{"formula": "Ta2PdSe6", "sg": "C2/m", "case": "neutral Ta vacancy, 27-atom cell, from the pure elements", "xc": "HSE06 hybrid DFT", "remark": "doubtful: it includes the strain energy of another functional's geometry", "formation energy [eV]": 5.8}
{"formula": "cubic Rb2KCoH6", "sg": "Fm-3m", "case": "neutral V_H, 40-atom cell, μ_i = μ_i(pure element)", "xc": "HSE06 hybrid DFT", "remark": "doubtful: it includes the strain energy of another functional's geometry", "formation energy [eV]": 0.9}
{"formula": "tetragonal Y2Rh2Au (100)", "sg": "P4/mbm", "case": "3.6 Å slab", "xc": "r2SCAN meta-GGA", "surface energy [J/m2]": 1.4}
{"formula": "orthorhombic Ca4Ta4SO13", "sg": "Pmma", "case": "far configuration", "xc": "HSE06 hybrid DFT", "shortest distance between the two S atoms [Å]": 4.620}
{"formula": "tetragonal BaSn2Ge2 (100)", "sg": "I4/mmm", "case": "9.8 Å slab", "xc": "HSE06 hybrid DFT", "calculated band gap [eV]": 0.0}
{"formula": "monoclinic RbLaW2O8", "sg": "C2/m", "xc": "HSE06 hybrid DFT", "lattice constant a [Å]": 10.40, "lattice constant b [Å]": 10.93, "lattice constant c [Å]": 7.692, "β of the conventional cell [°]": 126.1}
{"formula": "tetragonal SrAuP (100)", "sg": "I-4m2", "case": "8.6 Å slab", "xc": "r2SCAN meta-GGA", "mean distance to the nearest neighbour [Å]": 2.606, "distance between the film's outermost nuclei [Å]": 6.751, "shortest distance between two atoms [Å]": 2.198}
{"formula": "tetragonal Fe2PtB2", "sg": "P4/mbm", "xc": "SevenNet-l3i5 (machine-learned potential)", "elastic constant C44 [GPa]": 87.40, "Poisson's ratio (Hill average)": 0.418, "longitudinal speed of sound in a polycrystal [km/s]": 5.620, "transverse speed of sound in a polycrystal [km/s]": 2.112, "elastic Debye temperature [K]": 331.7}
{"formula": "α-PbO2", "sg": "Pbcn", "case": "Al substituting for Pb, 1 in 8", "xc": "mTASK", "net spin moment of the cell [μB]": 1, "largest spin moment on one atom [μB]": 0.494}
{"formula": "monoclinic YAgSnTe3", "sg": "P2_1/m", "case": "neutral Y_Ag, supercell of 24 atoms", "xc": "HSE06 hybrid DFT", "calculated widest gap near the Fermi level [eV]": 0.612, "calculated gap between filled and empty levels [eV]": 0.000}
{"formula": "orthorhombic TaPd3", "sg": "Pmmn", "xc": "HISS", "density of states within about 0.2 eV of the Fermi level [states/eV per atom]": 0.349}
{"formula": "Cu3N", "sg": "Pm-3m", "case": "Sc substituting for Cu, 1 in 24", "xc": "r²SCAN+D3(BJ)", "remark": "doubtful: the moment doesn't fit the electron count, so bands are partly filled on this k-mesh", "net spin moment of the cell [μB]": 0.601, "largest spin moment on one atom [μB]": 0.086}
{"formula": "Ba2TiRuO6", "sg": "P4/mmm", "xc": "HSE06 hybrid DFT", "largest spin moment on one atom [μB]": 1.245}
{"formula": "tetragonal GaAl4P2As3 (100)", "sg": "I-4m2", "case": "4.0 Å slab", "xc": "DFT (PBEsol)", "electron affinity [eV]": 3.7}
{"formula": "orthorhombic La2Pd4As3Te", "sg": "C222", "case": "Pb_As (5-fold site), 1-in-9 replacement", "xc": "r2SCAN meta-GGA", "density of states within about 0.4 eV of the Fermi level [states/eV per atom]": 0.431}
{"formula": "monoclinic TiPt4Pd3Si8", "sg": "Pm", "case": "Ga_Pt (site 3 of 4), 1-in-8 replacement", "xc": "HSE06 hybrid DFT", "substitution energy [eV]": 2.6}
{"formula": "triclinic VHf2NbC4", "sg": "P-1", "xc": "r²SCAN+SOC", "density of states within about 0.4 eV of the Fermi level [states/eV per atom]": 0.373}
{"formula": "monoclinic BeP2", "sg": "C2/c", "case": "Br_P (site 2 of 5), 1-in-32 replacement", "xc": "r2SCAN meta-GGA", "substitution energy [eV]": 2.0}
{"formula": "1T-ZrTe2", "case": "Ti_Zr, 1-in-9 replacement", "xc": "r²SCAN+D3(BJ)", "substitution energy [eV]": 0.8}
{"formula": "tetragonal AgCu2Al", "sg": "P4mm", "xc": "HSE06 hybrid DFT", "density of states within about 0.2 eV of the Fermi level [states/eV per atom]": 0.213, "mean Fermi velocity [10⁵ m/s]": 13.56}
{"formula": "orthorhombic Sr3Ti2RuO9", "sg": "Cmmm", "case": "Nb_Ti, 1-in-4 replacement", "xc": "MS1", "density of states within about 0.4 eV of the Fermi level [states/eV per atom]": 0.112, "net spin moment of the cell [μB]": 3, "largest spin moment on one atom [μB]": 1.133}
{"formula": "monoclinic ordered Hf0.5Zr0.5O2 (010)", "sg": "Pc", "case": "10.1 Å slab", "xc": "PBE0@PBE", "ionization energy [eV]": 8.6}
{"formula": "Sc6Pd5In", "sg": "C2/m", "case": "neutral Pd vacancy (site 3 of 3), 24-atom cell", "xc": "HSE06 hybrid DFT", "density of states within about 0.4 eV of the Fermi level [states/eV per atom]": 0.513}
{"formula": "monoclinic PdAgF4", "sg": "P2_1/c", "xc": "HLE17", "remark": "doubtful: a missing or small moment may come from starting with too little spin, or none", "density of states within about 0.4 eV of the Fermi level [states/eV per atom]": 0.362}
{"formula": "orthorhombic CdHgZnS3", "sg": "Pmm2", "case": "Au_Zn (site 2 of 2), 1-in-4 replacement", "xc": "AM05", "remark": "doubtful: it includes the strain energy of another functional's geometry", "substitution energy [eV]": 2.6}
{"formula": "VFeGa", "case": "(110) film, slab thickness of about 10 Å", "xc": "r2SCAN meta-GGA", "calculated band gap [eV]": 0.0}
{"formula": "trigonal Zr8Al2C3N3", "sg": "P-3m1", "case": "neutral V_Al, 48-atom cell, μ_i = μ_i(pure element)", "xc": "r2SCAN meta-GGA", "formation energy [eV]": 3.0}
{"formula": "hexagonal BaPdP", "sg": "P-6m2", "xc": "PET-MAD-S 1.6 (machine-learned potential)", "lowest optical phonon at the zone centre (negative if imaginary) [cm⁻¹]": 98.61}
{"formula": "orthorhombic Ti2WCo", "sg": "Cmmm", "xc": "HSE06 hybrid DFT", "density of states within about 0.4 eV of the Fermi level [states/eV per atom]": 0.637, "spin polarisation near the Fermi level [%]": 13.02, "largest spin moment on one atom [μB]": 1.601}
{"formula": "tetragonal MgTa2O6", "sg": "P4_2/mnm", "xc": "B3LYP", "calculated widest gap near the Fermi level [eV]": 4.653, "calculated gap between filled and empty levels [eV]": 4.653, "observed": "optical gap 4.28 eV (at an unstated temperature, from the absorption edge in transmission, on a single crystal)"}
{"formula": "CrSCl", "sg": "Pmmn", "case": "sheet, 2 layers", "xc": "HSE06 hybrid DFT", "ionization energy [eV]": 7.4}
{"formula": "LuPO4", "sg": "I41/a", "case": "Mg substituting for Lu, 1 in 4", "xc": "r²SCAN+D3(BJ)-ATM", "net spin moment of the cell [μB]": 1, "largest spin moment on one atom [μB]": 0.090}